First-principles data

| Compound | Symmetry | Case | Method | Remark | Volume [Å³ per atom] | lab value |
|---|---|---|---|---|---|---|
| AuH2Li | R-3m | - | DFT (PBEsol) | - | 10.0 | - |
| Cd6S3Se4Sn | R3m | - | DFT (PBEsol) | - | 21.7 | - |
| BaCa3Se4 | Cmmm | - | MS-PBEl | - | 29.7 | - |
| ordered NaIn0.5Ga0.5Te2 | Amm2 | - | DFT (PBEsol) | - | 35.6 | - |
| CdCu2PbTe4 | I-42m | - | AM05 | - | 31.3 | - |
| ILiNiO6 | P312 | - | DFT (PBEsol) | - | 11.0 | - |
| AlCuSe2 | Fdd2 | - | DFT (PBEsol) | - | 21.3 | AlCuSe2 (I-42d): volume 21.54 Å³/atom (diffraction) |
| AsGa4NP2 | Pm | - | PET-OMAD-S (machine-learned potential) | - | 18.1 | - |
| Co2Ni4Pt | Imm2 | - | DFT (PBEsol) | - | 11.2 | - |
| Fe2Mn6Pd | C2/m | - | DFT (PBEsol) | not the ground state; doubtful | 11.0 | - |
| LiMoPO | Pmma | +2.4% biaxial strain in the (100) plane | OFR2 | - | 14.6 | - |
| S7TeW3Zr | P3m1 | - | r²SCAN+D3(BJ) | - | 19.8 | - |
| FePt6Ni | P4/mmm | - | EAM (force field) | - | 13.9 | - |
| CoNiCu4Al4 | Cm | at 3 GPa | r2SCAN meta-GGA | - | 12.7 | - |
| TaNbAgCo3 | R3m | - | r2SCAN meta-GGA | doubtful: the cells may be in different spin or electronic states, so their differences needn't come from the stated change | 13.7 | - |
| antiperovskite Ca3OSn | Pm-3m | - | PBEsol+D3(BJ) | - | 20.8 | volume 22.59 Å³/atom (diffraction) |